Simulation summary

At the MACE-MPA-0 (machine-learned potential) level, LiRb4I5 [No. 166] shows an elastic tensor component C44 of 8.15 GPa, a Voigt-Reuss-Hill Poisson ratio ν_VRH of 0.404, a polycrystalline longitudinal sound velocity of 2.126 km/s, an isotropic aggregate VS of 0.852 km/s and a θD from elastic constants of 80.15 K.
According to GFN1-xTB (tight binding), GeSiC [No. 156] has an average volume per atom of 15.4 Å^3/atom.
At the r²SCAN+rVV10 level, Pb2Cs2O3 [No. 166] shows a mh* (harmonic average over directions) of 0.313 m_0.
At the HISS+SOC level, ZrCu2Ga [Fm-3m] (-2.25% uniaxial strain along [111], other dimensions held) shows an electronic density of states near the Fermi level (within about 0.2 eV) of 0.221 states/eV per atom, a ⟨vF⟩ of 9.871 10⁵ m/s, an elastic strain energy of 5.874 meV atom⁻¹ and a uniaxial stress (tension positive) of -5.974 GPa.
At the PET-OMAD-S (machine-learned potential) level, NbVGe4 [No. 12] (remark: without LO-TO splitting) shows a highest Γ-point phonon frequency of 254 cm-1.
According to PBEsol, CdMg3O4 [R-3m] has an average volume per atom of 10.3 Å^3/atom.
According to SG4, Zr3Zn [No. 194] (remark: doubtful: the average over energy may be far from the value at the Fermi level itself, and can even change the other way) has an electronic density of states near the Fermi level (within about 0.2 eV) of 1.193 states/eV per atom.
According to r²SCAN, K2NiF4-type calcium orthosilicate (+1% (100) biaxial strain) has an elastic strain energy of 1.972 meV atom⁻¹ and a half-trace of the in-plane stress tensor (compression negative) of 3.251 GPa.
At the PET-OMat-S (machine-learned potential) level, GaIn3As3Sb [No. 160] (remark: without LO-TO splitting) shows a highest Γ-point phonon frequency of 233 cm-1.
According to M05, Cd2MgS3 [No. 164] has a theoretical band gap of 2.91 eV.
At the mBEEF level, Fe3Ge [Pm-3m] (+1.6% biaxial strain in the (001) plane) shows an electronic density of states near the Fermi level (within about 0.2 eV) of 0.470 states/eV per atom, a ⟨vF⟩ of 4.628 10⁵ m/s, a DOS spin polarization near EF of 6.88 %, a maximum site-projected spin moment of 2.618 μ_B, an elastic strain energy of 1.685 meV atom⁻¹ and a half-trace of the in-plane stress tensor (compression negative) of 1.740 GPa. When unstrained Fe3Ge (Pm-3m) is measured, the ordered moment is 2.2 μB (for Fe, by magnetisation measurements).
At the LDA level, NaH2N [No. 113] shows an average volume per atom of 8.7 Å^3/atom. When NaH2N (Fddd) is measured, the volume is 11.79 Å³/atom (diffraction).
At the SCAN+rVV10 level, Pb2Ga2KCs [No. 99] shows an E_f of -0.25 eV atom⁻¹.
According to HISS+SOC, chalcopyrite CuBSe2 [I-42d] (-4.5% biaxial strain in the (100) plane) has a theoretical minimum direct band gap of 2.331 eV, an elastic strain energy of 36.46 meV atom⁻¹ and a half-trace of the in-plane stress tensor (compression negative) of -7.989 GPa.
According to HSEsol, AsH [No. 8] has a theoretical band gap of 0.72 eV.
According to r²SCAN-L, Cu2SiS3 [No. 36] (+0.75% (010) biaxial strain) has an average volume per atom of 17.7 Å^3/atom.